monoclinic Tl2CdUS4 [P2/m] by r2SCAN+rVV10 => electron mass (at 4° from [10−1]) 0.85 m_e, electron mass (along b) 2.9 m_e, electron mass (at 5° from [101]) 8.7 m_e
TlCrMo2O8 [P-3m1] by hybrid DFT (HSE06) => sizes of the largest moments within atomic spheres (Cr) 2.40 μB
rhombohedral Ni2PdSn4 [R-3m] by DFT (r2SCAN) => wavelength (dip in reflectance) 610 nm, reflectance (dip in reflectance) 56 %
trigonal ZrNiPdAl [P-3m1] by DFT (r2SCAN) => shear modulus 56.1 GPa, Young's modulus 151 GPa, Poisson ratio 0.34, density 7.44 g/cm³, hydrostatic bulk modulus 158 GPa, universal anisotropy index 0.27
tetragonal lanthanum gallate [P4/mbm] by hybrid DFT (HSE06) => calculated least direct gap 5.00 eV, calculated band gap with spin-orbit coupling 4.72 eV [measured: LaGaO3 (Pnma): band gap 4.4 eV; LaGaO3 (orthorhombic perovskite, Pnma): band gap 4.4 eV]
orthorhombic LaYGa [Pnma] by DFT (r2SCAN) => log moment slope with log volume 0.86, hydrostatic bulk modulus 50.5 GPa
monoclinic Ca2Pd6BiSb [C2/m] by DFT (r2SCAN) => volume 20.1 Å³/atom
SnGeSe2 [Pmn21] by r2SCAN+rVV10 => electrons per atom (filled shells, Se 4p) 4.4, band centre from the valence band top (filled shells, Se 4p) -3.17 eV
triclinic Li2CaPuCl8 [P-1] by r2SCAN+rVV10 => electron mass (at 9° from the normal to the ab plane) 44 m_e
tetragonal Sr2RhAu3In4 [P-4m2] by DFT (r2SCAN) => states at the Fermi level per eV per atom of its element (Sr 4d) 0.43, states at the Fermi level per eV per atom of its element (Rh 4d) 0.98, states at the Fermi level per eV per atom of its element (Au 5d) 0.097, states at the Fermi level per eV per atom of its element (In 5s) 0.054, states at the Fermi level per eV per atom of its element (In 5p) 0.51
Y3Cu2Ga3 [Cmcm] by DFT (r2SCAN) => width of hyperbolic range 0.00 eV, mean interband ε2 from 800 to 2500 nm 37
CaAg6O8 [Fm-3m] by DFT (r2SCAN) => plasma frequency 2.38 eV, rms Fermi velocity 2.66 ×10⁵ m/s, resistivity times mean free path 24.1 ×10⁻¹⁶ Ω m²
rhombohedral Sr4IrO6 [R-3c] by DFT (r2SCAN) => electrons per atom (filled shells, Ir 5d) 6.8, band centre from the valence band top (filled shells, Ir 5d) -3.56 eV, electrons per atom (filled shells, O 2p) 5.2, band centre from the valence band top (filled shells, O 2p) -3.30 eV
tetragonal CuAu4Zn3 [I4/mmm] by DFT (r2SCAN) => volume 15.3 Å³/atom
hexagonal Y6PdSb2 [P-62m] by r2SCAN+rVV10 => net spin moment (with spin-orbit coupling) 4.52 μB per formula unit
rhombohedral Li3LaSe3 [R-3] by DFT (r2SCAN) => shear modulus 22.9 GPa, Young's modulus 56.9 GPa, Poisson ratio 0.24, density 3.90 g/cm³, hydrostatic bulk modulus 36.8 GPa, universal anisotropy index 0.23
orthorhombic KAu3Sn3 [Pmmn] by DFT (r2SCAN) => bulk modulus 60 GPa
tetragonal AgInSnSe4 [I-4] by r2SCAN+rVV10 => elastic constant (C16) 0.5 GPa
orthorhombic Y12Ni5In [Immm] by DFT (r2SCAN) => absorption of a small sphere in water (400 to 700 nm) 18 μm²/μm³, absorption of a small sphere in water (700 to 1350 nm) 5.2 μm²/μm³
tetragonal BiCuTeO6 [P42nm] by r2SCAN+U => magnetic moment 0.00 μB/atom
tetragonal PdCrTiO6 [P42nm] by hybrid DFT (HSE06) => calculated band gap 1.95 eV
monoclinic TiTa3Mo [Cm] by DFT (r2SCAN) => mean Bader basin volume (Ti) 11.2 Å³, mean Bader basin volume (Ta) 18.5 Å³, mean Bader basin volume (Mo) 19.6 Å³
defect chalcopyrite HgAl2Se4 by hybrid DFT (HSE06) => calculated least direct gap 2.41 eV, calculated band gap with spin-orbit coupling 2.28 eV, calculated least direct gap with spin-orbit coupling 2.28 eV
monoclinic RbUSe2Cl [P21/m] by r2SCAN+rVV10 => nearest neighbours (U–Cl) 2.63 Å, nearest neighbours (U–Se) 2.78 Å, nearest neighbours (Rb–Cl) 3.22 Å
monoclinic Cs2Sr3Br8 [C2/m] by r2SCAN+rVV10 => formation energy -2.27 eV/atom
orthorhombic Ba2AlPuS5 [Cmc21] by hybrid DFT (HSE06) => calculated band gap 1.91 eV
orthorhombic Y3Zn2Al9 [Immm] by DFT (r2SCAN) => unscreened plasma energy of free electrons 4.03 eV, least unscreened plasma energy over polarisations 3.69 eV, lowest plasmon 14.63 eV, plasmonic quality −ε1/ε2 at 633 nm 0.03, sunlight absorbed by an opaque piece 36 %, daylight through a 10 nm film 15 %
tetragonal Mg4In4Sn5 [I4/m] by DFT (r2SCAN) => electrons per atom (filled shells, In 5s) 1.4, band centre from the Fermi level (filled shells, In 5s) -4.95 eV, electrons per atom (filled shells, In 5p) 2.1, band centre from the Fermi level (filled shells, In 5p) -3.69 eV, electrons per atom (filled shells, Sn 5s) 1.7, band centre from the Fermi level (filled shells, Sn 5s) -6.81 eV
monoclinic Sr5YSe6 [C2/m] by r2SCAN+rVV10 => resistivity times mean free path along worst axis 47.9 ×10⁻¹⁶ Ω m²
hexagonal KGaGe [P-6m2] by r2SCAN shifted to the HSE06 gap => calculated onset above band gap 0.49 eV, onset of direct absorption at 10 per μm 1.09 eV, direct absorption at 589 nm 40 per μm, efficiency of an ideal solar cell 0.5 μm thick by direct absorption 10.0 %
Sr2YRhO6 [Fm-3m] by DFT (r2SCAN) => magnetic moment 0.20 μB/atom
trigonal BaRh2O6 [P-31m] by DFT (r2SCAN) => states at the Fermi level per eV per atom of its element (Ba 5d) 0.013, states at the Fermi level per eV per atom of its element (Rh 4d) 0.30, states at the Fermi level per eV per atom of its element (O 2p) 0.11